First-principles data

1. AsPd5Tl [P4/mmm], (101) surface plane, top layer a half-occupied layer of Pd, then Pd and Pd: r²SCAN WF 4.40 eV
2. Ir2Mg3PtY3 [P-62m], (11-20) surface plane, top layer a half-occupied layer of Mg, then 2 Y: r²SCAN WF 2.90 eV
3. Pd4Si6Y5 [Immm], (001) surface plane, top layer Y, then 2 Pd: r²SCAN WF 3.16 eV
4. α-Co [P63/mmc], (0001) surface plane, top layer Co, then Co: r²SCAN WF 5.00 eV; vs observed: work function 5.1 eV (hcp, (0001) face, 300 K, photoemission)
5. InPtRhTi [I-4m2], (001) surface plane, top layer a half-occupied layer of RhPt, then TiIn: r²SCAN WF 4.22 eV
6. Be5Pd [F-43m], (111) surface plane, top layer Be, then Be and Pd: r²SCAN WF 5.29 eV
7. Sc8CN3 [R-3m], (01-12) surface, ending in Sc4N2 over Sc4CN: r²SCAN WF 2.67 eV
8. Cu2V6O15 [P-1], (011) surface, ending in 2 O over 2 Cu: r²SCAN WF 5.50 eV
9. FeS8Ti4 [C2/m], (001) surface plane, top layer 2 S, then 2 Ti: r²SCAN WF 5.75 eV
10. Nb5Mn4P4 [I4/m], (110) surface, ending in NbMnP over P: r²SCAN WF 3.68 eV
11. CoIn2 [P-1], (010) surface plane, top layer In, then In, In and 2 Co: r²SCAN WF 4.40 eV
12. Ca2Rh4ZnGa3 [P-4m2], (001) surface, ending in Ga over 2 Rh: r²SCAN WF 4.43 eV